Simulation summary

* LuSi$_{2}$SrZn$_{2}$ (P-3m1): DFT-LDA electronic density of states near the Fermi level (within about 0.2 eV) 0.503 states/eV per atom
* AlInSc$_{2}$ (Cmcm): HSE06 hybrid DFT electronic density of states near the Fermi level (within about 0.2 eV) 0.393 states/eV per atom
* AlTa$_{4}$W$_{5}$ (P4/mmm), +1% biaxial strain in the (001) plane: HSE06 hybrid DFT electronic density of states near the Fermi level (within about 0.2 eV) 0.571 states/eV per atom, strain energy E$_{s}$ 4.028 meV per atom, average in-plane stress (tensile positive) 3.995 GPa
* AlPdYZn$_{2}$ (Imm2): DFT-LDA electronic density of states near the Fermi level (within about 0.2 eV) 0.499 states/eV per atom
* Au$_{2}$NbV (P4/mmm), +1.5% biaxial strain in the (110) plane: HSE06 hybrid DFT electronic density of states near the Fermi level (within about 0.2 eV) 0.633 states/eV per atom, average v$_{F}$ 4.279 10⁵ m/s, strain energy E$_{s}$ 2.575 meV per atom, average in-plane stress (tensile positive) 3.152 GPa
* Au (Fm-3m), +3% uniaxial strain along [110]: WC electronic density of states near the Fermi level (within about 0.2 eV) 0.277 states/eV per atom, average v$_{F}$ 13.75 10⁵ m/s, direction-averaged ω$_{p}$ 9.020 eV, ρ$_{0λ}$ averaged over transport directions 8.437 10⁻¹⁶ Ω m², uniaxial stress (+ tensile, − compressive) 3.033 GPa [lab value: unstrained Au (Fm-3m): plasma energy 9.03 eV]
* D03 Fe$_{3}$Ga: DFT (PBEsol) electronic density of states near the Fermi level (within about 0.2 eV) 0.821 states/eV per atom, average v$_{F}$ 2.558 10⁵ m/s, spin polarisation near the Fermi level -41.09 %, maximum atom-resolved spin moment 2.362 μ_B [lab value: ordered moment 2.5 μB (for Fe)]
* Co$_{4}$GaY (F-43m): DFT-LDA electronic density of states near the Fermi level (within about 0.2 eV) 1.396 states/eV per atom, spin polarisation near the Fermi level -56.13 %, maximum atom-resolved spin moment 0.753 μ_B [lab value: Co4GaY (alloy, P6/mmm): ordered moment 1 μB (for Co, 293 K, neutron powder diffraction)]
* MoSe$_{6}$Sn$_{2}$ (C2/m): r2SCAN+rVV10+SOC electronic density of states near the Fermi level (within about 0.2 eV) 0.305 states/eV per atom, maximum atom-resolved spin moment 1.689 μ_B, largest absolute orbital contribution to an atom's magnetic moment 0.047 μ_B
* CdGdPtGe2 (I-4m2): r2SCAN meta-GGA electronic density of states near the Fermi level (within about 0.2 eV) 0.225 states/eV per atom, spin polarisation near the Fermi level -13.73 %, isotropic shear modulus μ (Hill approximation) 43.14 GPa, polycrystalline Young's modulus (Hill) 114.0 GPa, single-crystal elastic constant C11 157.2 GPa, single-crystal elastic constant C12 72.46 GPa
* MgLaAg2 (R-3m): r2SCAN meta-GGA electronic density of states near the Fermi level (within about 0.2 eV) 0.771 states/eV per atom, average v$_{F}$ 4.666 10⁵ m/s
* Co$_{3}$Si (Fm-3m): HSE06 hybrid DFT electronic density of states near the Fermi level (within about 0.2 eV) 0.374 states/eV per atom, spin polarisation near the Fermi level -34.02 %, maximum atom-resolved spin moment 1.991 μ_B